Simulation summary

Bi1 Te2 Tl1 (space group R3̄m) by DFT-PBEsol -> a-axis lattice constant 4.502 Å, c 23.09 Å, volumetric mass density 8.220 g cm⁻³, average distance from each atom to its closest neighbor 3.189 Å; vs experiment: a = 4.509, c = 23.13 Å (F5_1), density 8.06 g/cm³ (rhombohedral, experimental density)
LiF (space group Fm-3m), at 15 GPa by DFT-PBE -> cell volume per atom 7 Å³ per atom; vs experiment: LiF (Fm-3m) at ambient pressure: volume 8.17 Å³/atom (diffraction)